Computed values

crystal; symmetry; case; method; remark; result; measured
trigonal Ba₂KO₉V₃; #164; -; PBE+U; -; volume per atom 12.4 Å³/atom; -
In2GaAlO6; R3; +1.2% uniaxial strain along [1-100]; DFT-PBE; doubtful; directional harmonic mean hole mass ⟨1/mh*⟩⁻¹ 1.734 mₑ; -
L12 CuPt₃; -; -; DFT-PBEsol; -; bulk modulus 255 GPa; -
hexagonal Ga₂InN₃; #186; -; DFT-PBEsol; -; θD^el 502.5 K; -
CdMg5O6; P3m1; at 8 GPa; MACE-MPA-0 (machine-learned potential); -; volume per atom 12.1 Å³/atom; -
tetragonal strontium titanium trioxide; -; -; DFT-PBE; -; calculated Eg 2.02 eV; band gap = 3.26 eV (perovskite, single crystal, 3 K, optical absorption)
MoSTe; -; freestanding sheet, biaxial in-plane strain ε = +2%; DFT-r2SCAN; -; "elastic strain energy 10.16 meV/atom; average in-plane stress σ2D (+ tensile, − compressive) 2.509 N/m"; -
hexagonal Co₃Ge₂Hf₃Si; #189; -; DFT-PBE; doubtful: it includes the strain energy of another functional's geometry; E_f -0.64 eV atom⁻¹; -
Ba2AlTaO6; P4/mmm; +2% biaxial strain in the (001) plane; DFT-PBEsol; -; volume per atom 13.1 Å³/atom; -
orthorhombic ordered Sn₀.₇₅Si₀.₂₅O₂; #65; uniaxial strain ∥ [001]: +2%; DFT-PBE; doubtful; "average high-frequency dielectric constant 4.655; n_avg (long-wavelength limit, mean over directions) 2.158"; -
trigonal tellurium; #152; under an applied pressure of 1.5 GPa; DFT (LDA); -; calculated Eg 0.00 eV; Te (P3221) at ambient pressure: band gap = 0.33 eV
trigonal Al₃Ga₃N₅P; #156; uniaxial strain ∥ [11̄00]: -0.5%; DFT-PBE; -; "lattice parameter along the a axis 3.255 angstrom; c-axis length 16.21 angstrom; theoretical density 4.354 g/cc; average distance from each atom to its closest neighbor 1.973 angstrom; minimum first-shell distance around P 2.225 angstrom; first-shell P bond distance (max.) 2.387 angstrom"; -
thortveitite (scandium pyrosilicate); -; -; GW (G₀W₀@PBE); -; calculated smallest direct gap 7.370 eV; -
orthorhombic ordered Sn₀.₅Ge₀.₅O₂; #65; uniaxial strain ∥ [010]: -1.5%; DFT-PBE; doubtful; total (electronic + ionic) dielectric constant 14.1; -
monoclinic GeSi₂; #12; ε_biax = -1.5% in the (001) plane; GFN1-xTB (tight binding); -; volume per atom 22.2 Å³/atom; -
GePb3C4; Pmm2; -; rev-vdW-DF2; -; DOS near EF (about ±0.2 eV) 0.344 states/eV per atom; -
tetragonal GeSi₅; #119; ε_biax = -0.5% in the (110) plane; GFN1-xTB (tight binding); -; "elastic strain energy 0.451 meV/atom; average in-plane stress (σxx + σyy)/2 (tensile > 0) -0.651 GPa"; -
rhombohedral BCo₂LaO₆; #155; -; DFT-PBE; -; "theoretical density 5.713 g/cc; average distance from each atom to its closest neighbor 1.740 angstrom; lattice parameter along the a axis 5.040 angstrom; average distance from the Co site to its 6 nearest neighbors 2.038 angstrom"; -
orthorhombic AgAuH₅Li₃; #44; -; PBE+D3(BJ); -; θD^el 269.8 K; -
trigonal CdPbSe₂; #156; -; DFT-PBE; -; "directional harmonic mean hole mass ⟨1/mh*⟩⁻¹ 0.649 mₑ; elastic stiffness constant C11 43.61 GPa; elastic stiffness constant C12 25.15 GPa; elastic stiffness constant C13 26.65 GPa; elastic stiffness constant C33 48.99 GPa"; -
rock-salt GeS; Fm-3m; -; WC; -; volume per atom 19.1 Å³/atom; GeS (Pnma): volume = 20.54 Å³/atom (diffraction)
wurtzite boron nitride; -; uniaxial strain ∥ [112̄0]: -2%; non-SCC DFTB (tight binding); -; volume per atom 6.3 Å³/atom; unstrained BN (F-43m): volume = 5.91 Å³/atom (diffraction)
WC-type molybdenum mononitride; #187; -; vdW-DF-cx; -; "DOS near EF (about ±0.2 eV) 0.542 states/eV per atom; average vF 6.316 10⁵ m/s"; -
rhombohedral B₂O₆PbSn; #148; -; DFT-r2SCAN; -; calculated Eg 3.93 eV; -
rhombohedral Al₃Ni₃TiW; #160; -; SevenNet-l3i5 (machine-learned potential); -; elastic stiffness constant C44 38.46 GPa; -
tetragonal ordered SrHf₀.₅Ti₀.₅O₃; #123; -; revTPSS; doubtful; conduction-band effective mass 0.66 mₑ; -
rock-salt silver monochloride; -; strained +1.5% in shear between [001] and [110]; DFT-PBE; -; "average distance from each atom to its closest neighbor 2.808 angstrom; minimum first-shell distance around Cl 2.808 angstrom; first-shell Cl bond distance (max.) 2.808 angstrom"; -
rhombohedral Li₇O₆Ta; #146; uniaxial strain ∥ [0001]: +1.5%; DFT (LDA); -; "lattice parameter along the a axis 5.412 angstrom; c-axis length 14.61 angstrom; theoretical density 4.376 g/cc; average distance from each atom to its closest neighbor 1.886 angstrom; minimum first-shell distance around Li 1.826 angstrom; first-shell Li bond distance (max.) 2.050 angstrom"; -
monoclinic BLiSe₂; #8; -; DFT-PBE; doubtful: it relaxed to a cell whose proportions differ from the given one's by over 8%; volume per atom 22.6 Å³/atom; -
orthorhombic CoMnNiPt; #47; -; DFT (LDA); -; magnetization M 1.01 μ_B/atom; -
GaAlAs2; P3m1; +2% biaxial strain in the (0001) plane, other dimensions held; AM05; without LO-TO splitting; maximum zone-center phonon frequency (no LO-TO splitting) 340 1/cm; -
orthorhombic FeSb₂Sc₃Y₃; #38; uniaxial strain ∥ [010]: +2%; BLYP; -; calculated Eg 0.00 eV; -